crystal & symmetry & case & functional & result & experiment \\
\hline
MoSeS & C2/m & - & r2SCAN+D3(BJ) & lattice parameter a 26.04 Å; unit-cell parameter b 3.235 Å; unit-cell edge length c 5.591 Å; theoretical density 5.955 g/cm3; ⟨d$_{NN}$⟩ 2.440 Å; interaxial angle β in the conventional cell 101.3 degrees & - \\
MgIn$_{2}$Se$_{4}$ (magnesium indium selenide) & R$\bar{3}$m & Mg-site Fe, sublattice concentration 1/4 & rev-vdW-DF2 & lattice parameter a 4.077 Å; unit-cell edge length c 39.91 Å; ⟨d$_{NN}$⟩ (dopant site, 6-fold coordination) 2.619 Å; atomic volume change ΔΩ/Ω$_{0}$ -0.926 % & - \\
Ga$_{2}$AlSb$_{3}$ & P1 & Ga-site Zn (site 2 of 4), sublattice concentration 1/8 & GGA-PBE & lattice parameter a 4.380 Å; unit-cell parameter b 7.602 Å; unit-cell edge length c 11.65 Å; ⟨d$_{NN}$⟩ (dopant site, 4-fold coordination) 2.653 Å; atomic volume change ΔΩ/Ω$_{0}$ -0.559 % & - \\
PdNi & R$\bar{3}$m & Ni-site Co, dopant: Co, 25% & GGA-PBEsol & lattice parameter a 2.650 Å; unit-cell edge length c 12.54 Å; ⟨d$_{NN}$⟩ (dopant site, 12-fold coordination) 2.620 Å; atomic volume change ΔΩ/Ω$_{0}$ 0.108 % & - \\
ordered MoS$_{0.5}$Se$_{0.5}$Te & P3m1 & Bi dopant on a S site, 1/4 substitution & PBE+D3(BJ) & lattice parameter a 3.376 Å; unit-cell edge length c 13.08 Å; ⟨d$_{NN}$⟩ (dopant site, 3-fold coordination) 2.807 Å; atomic volume change ΔΩ/Ω$_{0}$ 2.585 % & - \\
YScN$_{2}$ & P4/mmm & N-site C (next to 4 Sc and 2 Y), sublattice concentration 1/16 & GGA-PBEsol & lattice parameter a 3.326 Å; unit-cell edge length c 4.672 Å; ⟨d$_{NN}$⟩ (dopant site, 6-fold coordination) 2.364 Å; atomic volume change ΔΩ/Ω$_{0}$ 0.650 % & - \\
chalcopyrite ZnSnP2 & I-42d & - & GGA-PBEsol & lattice parameter a 5.622 Å; unit-cell edge length c 11.28 Å & a = 5.65, c = 11.3 Å \\
Na$_{5}$SrCaP$_{3}$ & I$\bar{4}$m2 & - & GGA-PBE & lattice parameter a 4.957 Å; unit-cell edge length c 21.15 Å; theoretical density 2.144 g/cm3; ⟨d$_{NN}$⟩ 3.030 Å; minimum interatomic distance 2.971 Å & - \\
Sc$_{7}$InN$_{8}$ & C2/m & Sc-site Y (site 4 of 4), sublattice concentration 1/21 & GGA-PBE & lattice parameter a 10.65 Å; unit-cell parameter b 3.225 Å; unit-cell edge length c 11.17 Å; ⟨d$_{NN}$⟩ (dopant site, 6-fold coordination) 2.337 Å; atomic volume change ΔΩ/Ω$_{0}$ 1.247 % & - \\
SnPt$_{4}$Se$_{10}$ & C2/m & - & PBE+D3(BJ) & lattice parameter a 11.97 Å; unit-cell parameter b 3.803 Å; unit-cell edge length c 14.04 Å; theoretical density 8.977 g/cm3; ⟨d$_{NN}$⟩ 2.535 Å; interaxial angle β in the conventional cell 102.3 degrees & - \\
CdSnS$_{3}$ & R32 & Sn-site Sb, sublattice concentration 1/6 & GGA-PBEsol & lattice parameter a 6.612 Å; unit-cell edge length c 17.55 Å; ⟨d$_{NN}$⟩ (dopant site, 6-fold coordination) 2.633 Å; atomic volume change ΔΩ/Ω$_{0}$ 0.706 % & - \\
HfSn$_{2}$S$_{6}$ & C2/m & - & PBE+D3(BJ) & lattice parameter a 13.17 Å; unit-cell parameter b 3.638 Å; unit-cell edge length c 8.687 Å & - \\
SnGe$_{5}$Si$_{2}$ & P3m1 & Sn-site Sb, sublattice concentration 1/4 & r²SCAN & lattice parameter a 4.039 Å; unit-cell edge length c 13.30 Å; ⟨d$_{NN}$⟩ (dopant site, 4-fold coordination) 2.633 Å; atomic volume change ΔΩ/Ω$_{0}$ 0.216 % & - \\
Fe$_{5}$Co$_{4}$Pt & P4/mmm & Co-site Ni (13-fold site), dopant: Ni, 25% & GGA-PBEsol & lattice parameter a 2.709 Å; unit-cell edge length c 15.61 Å; ⟨d$_{NN}$⟩ (dopant site, 13-fold coordination) 2.588 Å; atomic volume change ΔΩ/Ω$_{0}$ 0.067 % & - \\
Mn3Ir2Al3 & P-6m2 & Zn substituting for Al (9-fold site), 8.33% Zn & GGA-PBE & lattice parameter a 4.258 Å; unit-cell edge length c 7.827 Å; ⟨d$_{NN}$⟩ (dopant site, 9-fold coordination) 2.670 Å; atomic volume change ΔΩ/Ω$_{0}$ 0.690 % & - \\
pyrite copper disulfide & - & - & GGA-PBE & lattice parameter a 5.821 Å & a = 5.79 Å (pyrite, synthesized under high pressure) \\